Calculations on a substitutional P impurity at the Ge site (PGe) (site 1 of 5) in ordered Sn₀.₂₅Ge₀.₆₂₅Si₀.₁₂₅ (P3m1, trigonal) (5% P substitution) with PBEsol (remark: doubtful) yield a density of states within about 0.4 eV of the Fermi level of 0.175 states/eV per atom.
With PET-MAD-S 1.6 (machine-learned potential), we obtain for Ru₂Pt (001) (Immm, orthorhombic) (d_slab = 16.3 Å) a surface energy of 3.2 J/m2.
Calculations on the (111) surface of isoferroplatinum (Pt₃Fe) (d_slab = 8.9 Å) with vdW-DF-cx (remark: not the ground state; doubtful) yield a density of states within about 0.2 eV of the Fermi level of 1.028 states/eV per atom.
With optB86b-vdW, we obtain for CSi₃ (Pm, monoclinic) a density of states within about 0.4 eV of the Fermi level of 0.178 states/eV per atom.
With PW91, we obtain for Li₂MnCoAs₂ (001) (P4̄m2, tetragonal) (d_slab = 18.7 Å) (remark: doubtful) a work function of 2.9 eV.
With GFN1-xTB (tight binding), we obtain for GeC (C2, monoclinic) a density of states within about 0.4 eV of the Fermi level of 0.300 states/eV per atom.
Calculations on ordered InP₀.₅As₀.₅ (P2₁3, cubic) with PBE yield a lattice constant a of 7.419 Å.
Calculations on VS₂ (P3̄m1, trigonal) with PBE+D3(BJ) yield a lattice constant a of 3.138 Å, a lattice constant c of 5.609 Å, a density of 3.994 g/cm³, a mean distance to the nearest neighbour of 2.331 Å and a mean spacing of the layers of 5.609 Å. Experiment gives it a = 3.23 Å.
With PBE0, we obtain for Al10InGaN12 (C2/m) (remark: doubtful: it includes the strain energy of another functional's geometry) an energy of mixing from Al5InN6 and Al5GaN6 in the C2/m structure of 5.990 meV/atom.
With MACE-MPA-0 (machine-learned potential), we obtain for YAl4GaN6 (C2) a bulk modulus of 208 GPa.
With PBEsol, we obtain for Ti₄Al₂CN (P3̄m1, trigonal) a lattice constant a of 3.006 Å and a lattice constant c of 13.55 Å.
Calculations on the (001) surface of PdNiGeSi (P21) (11.1 Å film) with r2SCAN yield a work function of 4.6 eV.
Calculations on the (11-20) surface of PtPdSi4 (R-3m) (6.5 Å film) with PBE yield a density of states within about 0.2 eV of the Fermi level of 0.548 states/eV per atom.
With r2SCAN, we obtain for VNb₂N₃ (P6̄2m, hexagonal) a density of states within about 0.4 eV of the Fermi level of 0.129 states/eV per atom.
With PBEsol, we obtain for a substitutional Al impurity at the Pb site (AlPb) in PbNbO₃ (Pm3̄m, cubic) (on 1 of 8 sublattice sites) (remark: doubtful) a substitution energy of 0.3 eV.
Calculations on a substitutional N impurity at the C site (NC) (site 3 of 4) in ordered Sn₀.₂₅Si₀.₇₅C (P3m1, trigonal) (6.25% N substitution) with HSE06 (remark: doubtful) yield a net spin moment of the cell of 0.500 μB and a largest spin moment on one atom of 0.010 μB.
Calculations on GeBiSbTe₄ (R3m, rhombohedral) with optB88-vdW yield a hole mass (harmonic mean over directions) of 0.214 m_e.
With LDA, we obtain for hcp Ag (0001) (d_slab = 7.1 Å) a work function of 4.9 eV. Experimentally, Ag (Fm-3m) has a work function of 4.26 eV (pure bulk).
Calculations on Ni substituting for Co (site 3 of 3) in FeCo5 (P-6m2) (20% Ni) with PBEsol yield a density of states within about 0.4 eV of the Fermi level of 1.123 states/eV per atom, a spin polarisation near the Fermi level of -38.50 %, a net spin moment of the cell of 9.221 μB and a largest spin moment on one atom of 2.156 μB.
Calculations on GaAlNP (112̄0) (P3m1, trigonal) (d_slab = 5.2 Å) with HSE06 yield a computed band gap of 2.1 eV.
With vdW-DF-cx, we obtain for AgW₃ (Fm3̄m, cubic) a computed band gap of 0.0 eV.
With PBE, we obtain for hexagonal CdS (112̄0) (d_slab = 4.2 Å) a surface energy of 0.3 J/m2.
Calculations on zinc-blende GaBi (110) (d_slab = 6.7 Å) with r2SCAN yield a surface energy of 0.4 J/m2.
Calculations on a substitutional In impurity at the Mo site (InMo) (next to 6 Te) in ordered MoS₀.₅Te₁.₅ (P3̄m1, trigonal) (on 1 of 12 sublattice sites) with rev-vdW-DF2 yield a lattice constant a of 3.454 Å, a lattice constant c of 27.57 Å, a mean distance from the doped site to its 6 nearest neighbours of 2.932 Å and a change in volume per atom of 1.801 %.